Calculated properties

Q: What does optB88-vdW give for B2 RuTi?
A: The average volume per atom is 14.5 Å³ per atom.
Experiment gives RuTi (Pm-3m) a volume of 14.47 Å³/atom (diffraction).

Q: What does HSE06 hybrid DFT give for wurtzite-derived zinc silicon nitride?
A: The average volume per atom is 10.3 Å³ per atom.

Q: What does r²SCANh give for sulvanite Cu3VS4 (space group P-43m)?
A: The calculated band gap E_g is 1.87 eV.
Experimentally, Cu3VS4 (P-43m) has an optical gap of 1.3 eV (at an unstated temperature, by infrared absorption).

Task: estimate the rVV10 result for rubidium iron molybdate (space group P-3m1, #164).
Answer: average volume per atom 17.6 Å³ per atom

Task: estimate the DFT (PBEsol) result for α-calcium tetraborate.
Answer: lattice parameter a 7.829 angstrom, unit-cell edge length c 14.395 angstrom and angle between the a and c axes 121.22 degrees

Task: estimate the BEEF-vdW result for rock salt europium telluride.
Answer: average volume per atom 36.9 Å³ per atom
When EuTe (Fm-3m) is measured, the volume is 35.68 Å³/atom (diffraction).

Q: What does r²SCAN-L give for wurtz-stannite AgCd2GaS4?
A: The formation enthalpy is -0.69 eV per atom.

Q: What does r²SCAN+rVV10 give for bismuth tantalate (space group Pnna, #52)?
A: The lattice parameter a is 5.634 angstrom, the unit cell dimension b is 11.739 angstrom and the unit-cell edge length c is 4.959 angstrom.
In experiments on it, a = 5.638, b = 11.773, c = 4.961 Å (diffraction, on the paper's own axes).

Task: estimate the rVV10 result for orthorhombic perovskite NaO3Os (remark: in its own antiferromagnetic order).
Answer: magnetic moment per atom 0.00 μB per atom

Q: What does BLYP give for Ba2YCu3O7 (space group Pmmm)?
A: The longitudinal wave velocity v_l is 5.08 km/s, the transverse sound velocity is 2.81 km/s and the T_Debye is 377 K.
Measurements on it find a longitudinal speed of sound of 4.2 km/s (ceramic, 300 K), a transverse speed of sound of 2.6 km/s (ceramic, 300 K) and a Debye temperature of 440 K (specific heat).

Q: What does HSE06 hybrid DFT give for tetragonal thallium monosulfide (space group I4/mcm, #140)?
A: The calculated lowest direct bandgap is 1.62 eV.
Experiment gives TlS (TlS II, α-NaFeO2 type, R-3m) an optical gap of 1.0 eV (298 K, high-pressure phase retained at ambient pressure, uncertainty 0.1 eV, optical absorption).

Q: What does DFT-LDA give for sphene (calcium titanium silicate) (space group C2/c, #15)?
A: The average volume per atom is 11.1 Å³ per atom.
Measurements on it find a volume of 11.43 Å³/atom (diffraction).

Task: estimate the r2SCAN meta-GGA result for InNi2Ti (space group Fm-3m, #225).
Answer: formation enthalpy -0.37 eV per atom
In the lab, it shows a formation enthalpy of -114 kJ/mol (by high-temperature direct reaction calorimetry).

Q: What does DD-r²SCANH with spin-orbit coupling give for B2O10Pb4S (space group P2_1/c, #14) (with r2SCAN cell and atomic positions)?
A: The calculated band gap E_g is 4.95 eV.
In experiments on it, the band gap is 4.03 eV (monoclinic).

Task: estimate the B3LYP result for zinc phosphorus trisulfide (space group C2/m, #12) (remark: it relaxed far from the starting structure).
Answer: calculated band gap E_g 3.36 eV
In experiments on it, the band gap is 3.5 eV.

Q: What does revTPSS give for Ta3N5 (space group Cmcm)?
A: The formation enthalpy is -1.00 eV per atom.
As measured, it has a formation enthalpy of -849.8 kJ/mol (powder, high-temperature oxide melt drop solution calorimetry).

Task: estimate the PBE0 result for inverse spinel cobalt ferrite (space group Imma, #74).
Answer: magnetic moment per atom 0.43 μB per atom
Experimentally, CoFe2O4 (spinel, Fd-3m) has a saturation moment per atom of 0.529 μB.

Task: estimate the r2SCAN meta-GGA result for gamma-titanium aluminide (space group P4/mmm, #123).
Answer: m_spin(Ti) 0.36 Bohr magnetons

Q: What does HSE06+D3 give for antifluorite lithium telluride?
A: The formation enthalpy is -1.20 eV per atom.
Experimentally, it has a formation enthalpy of -85 kcal/mol (298 K).

Q: What does HSE06+D3 give for hcp cadmium?
A: The bulk modulus B is 64 GPa.
When it is measured, the bulk modulus is 46.7 GPa (298 K, isothermal).

Task: estimate the RPBE result for cadmium antimonide (space group Pbca, #61).
Answer: calculated band gap E_g 0.00 eV
Experiment gives it a band gap of 0.5 eV.

Q: What does LAK give for platinum diarsenide (space group Pa-3, #205)?
A: The effective isotropic shear modulus μ is 93.2 GPa, the tensile modulus (isotropic) is 225 GPa, the polycrystalline Poisson's ratio ν is 0.207, the elastic constant C11 is 300 GPa, the elastic constant C12 is 41.7 GPa and the elastic constant C13 is 41.7 GPa.

Q: What does PBE0 give for BaCu2GeS4 (space group P3121)?
A: The formation enthalpy is -0.99 eV per atom.

Task: estimate the vdW-DF3-opt2 result for Ga4S7Sn (space group Pc, #7).
Answer: lattice parameter a 7.283 angstrom, unit cell dimension b 6.369 angstrom, unit-cell edge length c 12.452 angstrom and angle between the a and c axes 106.81 degrees
In experiments on it, a = 7.269, b = 6.361, c = 12.408 Å (293 K, X-ray diffraction, on the paper's own axes).